Computed values

Experiment gives FeGe2 (I4/mcm) a band gap of 0 eV (metallic, no gap). WC gives CuAl2-type FeGe2 a calculated band gap of 0.00 eV.

GGA-PBEsol predicts that NiAl2Cu3 [Pmmm] has a V/N of 11.9 Å3/atom.